First-principles data

With OFR2, we obtain for gamma-TiAl a cell volume per atom of 15.9 Å³/atom.
Measurements on NaKTe (Pnma) find a volume of 33.78 Å³/atom (diffraction). Calculations on NaKTe in F-43m with rSCAN yield a cell volume per atom of 39.4 Å³/atom.
With DFT (LDA), we obtain for BeZnTe2 in R3m ((0001) biaxial strain, ε = +1.5%) a cell volume per atom of 24.6 Å³/atom.
Experiment gives WOCl4 (I4) a volume of 23.94 Å³/atom (diffraction). With rVV10, we obtain for WOCl4 in P-1 a cell volume per atom of 23.7 Å³/atom.